Calculated properties

LiPdAu6 (space group I4/mmm)
functional: r²SCAN
wavenumber of the lowest-lying optical phonon at the Brillouin zone centre (negative if imaginary): 51.52 cm^-1

SrN3F (space group P21/m, No. 11)
functional: HSE06
remark: doubtful
harmonic mean of the directional hole effective masses: 2.167 mₑ

MnCd4SeTe4 (space group R3m, No. 160)
functional: PET-OMat-S (machine-learned potential)
remark: not the ground state
volume per atom: 34.1 A^3/atom

Be-Ta compound Be2Ta (space group P6/mmm, No. 191)
functional: r²SCAN
E_form: -0.23 eV/atom

Y-Sc-Sn compound YScSn2 (space group Pm, No. 6)
functional: vdW-DF-cx
calculated bandgap: 0.00 eV

CdGeP2 (space group P-4m2)
functional: PBEsol
volume per atom: 22.2 A^3/atom
measured: CdGeP2 (I-42d): volume = 22.15 Å³/atom (diffraction)

ZrTiV2N2 (space group Pm)
functional: HSE06
electronic density of states near the Fermi level (within about 0.2 eV): 0.348 states/eV per atom

HfZnS2O (space group Cc, No. 9)
functional: r2SCAN+D3(BJ)-ATM
E_form: -1.88 eV/atom

Pt3In (space group P63/mmc)
functional: r²SCAN
phonon-limited basal-plane resistivity at 300 K: 54.35 μΩ-cm
ρ_c (phonon-limited, 300 K): 24.27 μΩ-cm
total EPC strength λ: 0.468
electron mean free path (EMFP) at 300 K: 3.866 nm

CdTi2C (space group R3m)
functional: HSE12
calculated bandgap: 0.00 eV

molybdenum iron silicide (MoFe3Si2) (space group P4/mmm, No. 123), under uniaxial strain of +1.6% in the [001] direction
functional: HISS
remark: without LO-TO splitting
maximum zone-center phonon frequency (no LO-TO splitting): 484 cm^-1

CaInCl3 (space group Cmcm)
functional: MACE-MPA-0 (machine-learned potential)
bulk modulus B: 16 GPa

lanthanum hafnium niobium oxide (LaHfNbO6) (space group P-31c, No. 163), (0001)-plane biaxial strain: +1%
functional: LDA
calculated bandgap: 3.73 eV

CoNiTe2O2 (space group P4mm)
functional: PBEsol
magnetic moment per atom: 0.12 μ_B/atom

AlGaS2Se (space group Cm, No. 8), under uniaxial strain of -2.4% in the [010] direction
functional: LDA
volume per atom: 21.3 A^3/atom

Al-Sn compound Al3Sn (space group Pm-3m, No. 221)
functional: HSE12
remark: doubtful
average electron speed at the Fermi level: 13.58 10⁵ m/s

YFCl2 (space group P63/mmc, No. 194)
functional: LDA
remark: without LO-TO splitting
maximum zone-center phonon frequency (no LO-TO splitting): 419 cm^-1

RbNiBiF6 (space group P3)
functional: PBEsol
C44: 12.49 GPa
max. atomic spin moment m_s: 1.661 μ_B
Poisson's ratio (Voigt–Reuss–Hill average): 0.253
polycrystalline P-wave velocity: 2.634 km s⁻¹
transverse elastic wave velocity in the polycrystal: 1.515 km s⁻¹
elastic Debye temperature θ_D: 191.8 K

Li-Hf-Zn compound Li2HfZn3 (space group P4/mmm, No. 123)
functional: OFR2
electronic density of states near the Fermi level (within about 0.4 eV): 0.482 states/eV per atom

manganese iron silicide (Mn2FeSi) (space group F-43m, No. 216), lattice fixed to that of Mn2FeGe
functional: rMGGAC
remark: doubtful
electronic density of states near the Fermi level (within about 0.2 eV): 0.279 states/eV per atom
average electron speed at the Fermi level: 3.324 10⁵ m/s
spin polarisation in the vicinity of the Fermi level: 18.42 %
max. atomic spin moment m_s: 3.627 μ_B

AlInPAs (space group R3m, No. 160), (0001)-plane biaxial strain: +3%
functional: HSE06
calculated smallest valence-to-conduction band gap at the same k-point: 1.627 eV

Co-Cu-Zn-Al compound CoCuZnAl (space group Cmm2, No. 35)
functional: r²SCAN
electronic density of states near the Fermi level (within about 0.4 eV): 0.354 states/eV per atom
spin polarisation in the vicinity of the Fermi level: -4.09 %
highest zone-center phonon frequency of the computed cell: 344.4 cm^-1
max. atomic spin moment m_s: 0.898 μ_B

Sn7GeAs8Se8 (space group P2, No. 3)
functional: r2SCAN+D3(BJ)
volume per atom: 28.9 A^3/atom

Ba-Ga compound BaGa (space group R-3m, No. 166), under uniaxial strain of -1.5% in the [11-20] direction
functional: PBEsol
wavenumber of the lowest-lying optical phonon at the Brillouin zone centre (negative if imaginary): 31.94 cm^-1

Ni-Bi compound NiBi2 (space group C2/m, No. 12), at 0.5 GPa
functional: PET-OMAD-S (machine-learned potential)
volume per atom: 22.9 A^3/atom

cesium bismuth oxide (Cs2Bi2O5) (space group P1, No. 1), under uniaxial strain of -2.25% in the [100] direction
functional: r²SCAN
volume per atom: 22.8 A^3/atom

zirconium tantalum nitride (ZrTa2N) (space group P4/nmm, No. 129)
functional: HSE06
volume per atom: 15.3 A^3/atom

Ta2Si3C5 (space group P3m1, No. 156), under uniaxial strain of -1.5% in the [0001] direction
functional: r²SCAN
remark: without LO-TO splitting
maximum zone-center phonon frequency (no LO-TO splitting): 841 cm^-1

LuAlTa2O8 (space group P2/m)
functional: HLE17
calculated bandgap: 2.58 eV

zirconium tin selenide (ZrSnSe4) (space group P2/m, No. 10)
functional: r2SCAN+D3(BJ)
electronic density of states near the Fermi level (within about 0.4 eV): 0.228 states/eV per atom
highest zone-center phonon frequency of the computed cell: 250.3 cm^-1
mixing enthalpy with respect to R-3m SnSe2 and R-3m ZrSe2: 59.00 meV atom⁻¹

Mg2ZnCd2O5 (space group Imm2)
functional: PBEsol
polycrystalline P-wave velocity: 5.511 km s⁻¹
transverse elastic wave velocity in the polycrystal: 2.444 km s⁻¹
elastic Debye temperature θ_D: 345.8 K

V8Pd (space group I4/mmm), at 3 GPa
functional: MEAM (force field)
remark: without LO-TO splitting
maximum zone-center phonon frequency (no LO-TO splitting): 269 cm^-1